Calculated properties

| Compound | Space group | System | Method | Remark | Result | observed |
|---|---|---|---|---|---|---|
| AgBrInP | I2<sub>1</sub>2<sub>1</sub>2<sub>1</sub>, #24 | at 4 gigapascals | PBE+D3(BJ) | - | computed band gap 0.7 eV | - |
| Cr<sub>3</sub>KO<sub>8</sub> | C2/m, #12 | - | DFT-PBE | - | magnetic moment 0.2 μB/atom | - |
| Cd<sub>4</sub>CuGaO<sub>6</sub> | P2/m, #10 | at 1.5 gigapascals | DFT-PBEsol | - | density of states within about 0.4 eV of the Fermi level 0.153 states/eV per atom | - |
| Au<sub>2</sub>Lu | I4/mmm, #139 | - | DFT (LDA) | doubtful: it includes the strain energy of another functional's geometry | formation energy -0.9 eV/atom | - |
| NbMo5N6 | P-3m1 | - | DFT-PBE | - | formation energy -0.5 eV/atom | - |
| Co<sub>3</sub>Fe<sub>2</sub>Ni<sub>2</sub>Pt | Pmmm, #47 | (001)-plane biaxial strain: -3% | DFT-PBEsol | - | magnetic moment 1.5 μB/atom | - |
| Ge<sub>7</sub>Pb | Pmm2, #25 | - | DFT (LDA) | - | volume 24 Å³/atom | - |
| CuZn2ScSe4 | I-42m | - | PET-OMAD-S (machine-learned potential) | - | volume 23 Å³/atom | - |
| Ba<sub>2</sub>HfO<sub>4</sub> | I4/mmm, #139 | - | DFT-PBE | - | computed band gap 3.5 eV | - |
| Cu<sub>7</sub>O<sub>4</sub>Tl | P2/m, #10 | - | DFT-PBE | - | hole mass (harmonic mean over directions) 1.237 m_e | - |
| As<sub>2</sub>Ru<sub>2</sub>Sr | I4/mmm, #139 | -2% uniaxial strain parallel to [100] | SevenNet-0 (machine-learned potential) | - | lowest optical phonon at the zone centre (negative if imaginary) 50.60 cm⁻¹ | - |
| AgGa<sub>2</sub>Ge<sub>2</sub>Mg | P3m1, #156 | - | PET-OMat-S (machine-learned potential) | - | volume 20 Å³/atom | - |
| cubic barium titanium oxide | - | - | DFT-r2SCAN | - | electron effective mass 0.63 m_e | BaTiO3 (P4mm): electron mass 6.5 m_e |
| silver(I) selenide (Ag<sub>2</sub>Se) | I4/mmm, #139 | - | DFT-r2SCAN | - | volume 22 Å³/atom | Ag2Se (P212121): volume 19.80 Å³/atom (diffraction) |
| MgZnSnO4 | Imma | +3% biaxial strain in the (001) plane | mBJ | - | computed smallest direct gap 3.170 eV | - |
| bismuth trisulfide (Bi<sub>2</sub>S<sub>3</sub>) | - | nanosheet, lattice fixed to that of Bi<sub>2</sub>Se<sub>3</sub> | r2SCAN+D3(BJ) | - | electron effective mass 0.19 m_e | - |
| NZr<sub>2</sub> | P4<sub>2</sub>/mnm, #136 | +1.2% uniaxial strain parallel to [001] | DFT-PBEsol | - | volume 16 Å³/atom | - |
| C<sub>2</sub>Ge<sub>3</sub>Si<sub>3</sub>Zr<sub>2</sub> | Imm2, #44 | - | DFT-PBE | - | formation energy 0.1 eV/atom | - |
| NbO<sub>6</sub>RuSr<sub>2</sub> | I4/m, #87 | (001)-plane biaxial strain: -0.8% | DFT-r2SCAN | - | volume 12 Å³/atom | - |
| MgO<sub>6</sub>Si<sub>2</sub>Zn | R3, #146 | - | rigid-ion Morse (force field) | - | bulk modulus 194 GPa | - |
| C<sub>3</sub>GeSi<sub>4</sub> | P-43m, #215 | -2% uniaxial strain parallel to [111] | DFT-r2SCAN | doubtful | density of states within about 0.2 eV of the Fermi level 0.085 states/eV per atom | - |
| B31 nickel monosilicide | - | - | DFT-PBEsol | - | longest distance from Si to its first shell of neighbours 2.666 Å | - |
| TaZrSe2 | P-6m2 | - | rev-vdW-DF2 | - | formation energy -0.5 eV/atom | - |
| Nb2SSe3 | P-6m2 | - | PBE+D3(BJ) | - | formation energy -0.9 eV/atom | - |
| NbV3C2N2 | Pmm2 | on the lattice of NbW3C2N2 | DFT-r2SCAN | - | density of states within about 0.2 eV of the Fermi level 0.812 states/eV per atom | - |
| ruthenium oxide (RuO<sub>2</sub>) | P4<sub>2</sub>/mnm, #136 | at 1.5 gigapascals | DFT-PBE | - | volume 11 Å³/atom | RuO2 (P42/mnm) at ambient pressure: volume 10.46 Å³/atom (diffraction) |
| As<sub>4</sub>Ca<sub>3</sub>Zn<sub>4</sub> | Immm, #71 | at 2.5 gigapascals | DFT-PBEsol | - | lattice constant a 3.948 Å; lattice constant b 8.099 Å; lattice constant c 13.22 Å; density 5.353 g/cm³; mean distance to the nearest neighbour 2.626 Å; shortest distance from As to its first shell of neighbours 2.470 Å | - |
| MoNSiV | R3m, #160 | at 1.5 gigapascals | SCAN | - | volume 11 Å³/atom | - |
| BaCaNb<sub>2</sub>O<sub>6</sub> | P4/mmm, #123 | - | WC | doubtful | density of states within about 0.2 eV of the Fermi level 0.243 states/eV per atom | - |
| AuBi<sub>2</sub>Ga | P4/mmm, #123 | - | DFT-PBE | - | density of states within about 0.2 eV of the Fermi level 0.473 states/eV per atom; mean Fermi velocity 9.327 10⁵ m/s | - |
| Co2NiSn6 | P-3m1 | - | SevenNet-0 (machine-learned potential) | - | lowest optical phonon at the zone centre (negative if imaginary) 49.16 cm⁻¹ | - |
| CaO<sub>6</sub>Ru<sub>2</sub>Sr | I-42m, #121 | - | MACE-MPA-0 (machine-learned potential) | without LO-TO splitting | highest zone-center phonon 620 cm-1 | - |